Crystal, Space group, System, Method, Remark, Result, experiment
Sn₂HgS₃, I4/mmm, -, r2SCAN+rVV10, without LO-TO splitting, top zone-centre optical mode 183 1/cm, -
Ag4SnGeSe2Te4, Cm, -, PET-MAD-S 1.6 (machine-learned potential), -, formation enthalpy -0.16 eV/atom, -
Cd₃SeTe₂, C222, -, PBEsol, doubtful, volume 28.3 Å^3/atom, -
Nb₃Mn, P4/nmm, -, HSE06, not the ground state, magnetization M 0.85 Bohr magnetons per atom, -
AuCl3, P21/c, at 8 GPa, r2SCAN+D3(BJ), -, volume 20.2 Å^3/atom, AuCl3 (P21/c) at ambient pressure: volume 26.81 Å³/atom (diffraction)
W5Te8, C2/m, -, r2SCAN, -, theoretical band-gap energy 0.00 eV, -
NiAsO2, P1, spins alternating (110) planes, r2SCAN, -, volume 12.8 Å^3/atom, -
CdTiO₃, P1̄, on the lattice of CuTiO3, PBEsol, doubtful, m_e* 1.25 mₑ, -
K₂Ga₂As₃, P2₁/c, -, r2SCAN+SOC, -, direction-averaged hole mass m_h (harmonic mean) 0.412 mₑ, -
C₇H₆As₂, P2₁, on the lattice of C7H6P2, HSE06+D3, doubtful, direction-averaged hole mass m_h (harmonic mean) 2.036 mₑ, -
Ni₇AgIn₄, Imm2, at 5 GPa, r2SCAN, -, density of states within about 0.4 eV of the Fermi energy 0.638 states/eV per atom, -
Rb₂MgCdF₆, Fm3̄m, -2% biaxial strain in the (001) plane, HSE06, -, theoretical E_g (direct) 7.337 eV; strain energy 6.009 meV/atom; mean in-plane stress σ_∥ (positive = tensile) -2.986 GPa, -
Ag₇Ni₃, C2/m, -, MACE-MPA-0 (machine-learned potential), -, Voigt–Reuss–Hill shear modulus 35.73 GPa; Young's modulus (Voigt–Reuss–Hill average) 95.73 GPa; Poisson's ratio (Voigt–Reuss–Hill average) 0.340; longitudinal wave speed c_L in a polycrystal 3.893 km s⁻¹; isotropic aggregate V_S 1.918 km s⁻¹; Debye temperature from elastic constants 254.8 K, -
Ca₄La₄Sb₃As, Amm2, -, r2SCAN, -, volume 31.1 Å^3/atom, -
TiNbGa₂As₂, P4mm, on the lattice of TiNbSi2As2, rev-vdW-DF2, -, density of states within about 0.2 eV of the Fermi energy 0.455 states/eV per atom, -
ZrCrSb, Pnma, -0.8% uniaxial strain along [010], r2SCAN+rVV10, -, maximum local spin moment 3.401 Bohr magnetons; strain energy 0.453 meV/atom; uniaxial stress (tension positive) -0.947 GPa, -
CGa4F6O, R3m, at 1 GPa, rVV10, -, volume 16.9 Å^3/atom, -
Si₂CN₄, Aea2, "+1% uniaxial strain along [010], other dimensions held", r2SCAN, doubtful, direction-averaged hole mass m_h (harmonic mean) 2.054 mₑ, -
Hf₄CrC₂N₃, I4mm, -, AM05, not the ground state, magnetization M 0.20 Bohr magnetons per atom, -
ScInO₃, P6₃/mmc, -, r2SCAN, -, volume 12.9 Å^3/atom, -
SnAsS3, R-3, -, r2SCAN+rVV10, -, m_e* 0.46 mₑ, -
HfAuGa, P-62m, -, HSE06, -, bulk modulus B_0 138 GPa, -
Al₂Zr₂Se₃S₃, Pm, on the lattice of Sc2Zr2Se3S3, rev-vdW-DF2, -, density of states within about 0.2 eV of the Fermi energy 0.362 states/eV per atom, -
Ta₄Fe₂NiPdSn₄, I4̄, -, PBEsol, -, Debye temperature from elastic constants 338.9 K, -
In₃Ga₃Al₄P₆As₄, Cm, on the lattice of In3Ga3Al4P6Sb4, PBEsol, -, m_e* 0.04 mₑ, -
Hf₃Zr₃RuBi₂, P6̄2m, -, PBEsol, -, density of states within about 0.2 eV of the Fermi energy 0.939 states/eV per atom, -
Sn₂SiSe₃S, Cm, Cm order with 39% unlike pairs, PBEsol, -, ΔE relative to the Cm ordered structure (56% unlike pairs) 4.220 meV/atom, -
AgCuSnTe₃, P2₁/m, -1.6% uniaxial strain along [100], SevenNet-l3i5 (machine-learned potential), -, strain energy 1.010 meV/atom; uniaxial stress (tension positive) -0.694 GPa, -
ordered MnSe₀.₇₅S₀.₂₅, P4̄3m, on the lattice of Mg4Se3S, HSE06, doubtful, theoretical band-gap energy 1.71 eV, -
Cd4ZnSe5, I-4, -1.2% biaxial strain in the (001) plane, HSE06, -, theoretical E_g (direct) 1.607 eV; direction-averaged hole mass m_h (harmonic mean) 0.276 mₑ; strain energy 1.503 meV/atom; mean in-plane stress σ_∥ (positive = tensile) -0.638 GPa, -
HgGaTe₂, I4/mcm, -, MS-PBEl, -, volume 28.9 Å^3/atom, -
C4H24Cl2N8NiO8S4, P-1, -, rVV10, doubtful, m_e* 9.04 mₑ, -